crystal  symmetry  case  theory  result  lab value
trigonal InGa3Se4  P3m1, no. 156  -  PBE+D3(BJ)  Hill-averaged shear modulus GH 17.54 GPa; Young's modulus (Voigt–Reuss–Hill average) 44.06 GPa; stiffness matrix element C11 83.26 GPa; stiffness matrix element C12 23.54 GPa; stiffness matrix element C13 10.68 GPa  -
monoclinic Zr4As5P3  Pm, no. 6  -  DFT (PBE)  DOS near EF (about ±0.4 eV) 0.180 states/eV per atom  -
tetragonal Hf2RuNi  P4/mmm, no. 123  -  DFT (PBE)  unit-cell parameter a 3.203 Å; unit cell dimension c 6.461 Å; ρ_calc 12.95 g cm⁻³; mean NN distance 2.775 Å  -
Ga2Cu  P-3m1  -  PET-OMat-S (machine-learned potential)  volume per atom 16 Å³/atom  Ga2Cu (P4/mmm): volume 15.59 Å³/atom (diffraction)
tetragonal PbTiO3  P4mm  -  BLYP  volume per atom 15 Å³/atom  volume 12.62 Å³/atom (298 K, diffraction)
monoclinic HfZrO4 (HZO)  P2_1, no. 4  -  HSE06@PBE  computed direct band gap 6.248 eV  -
tetragonal Sr2RuSnO6  I4/m, no. 87  (001) biaxial strain, ε = +1.6%  DFT (PBEsol)  volume per atom 13 Å³/atom  -
monoclinic WMoN2  C2/m, no. 12  uniaxial [010] strain of +1.6%  vdW-DF-cx  DOS near EF (about ±0.4 eV) 0.445 states/eV per atom  -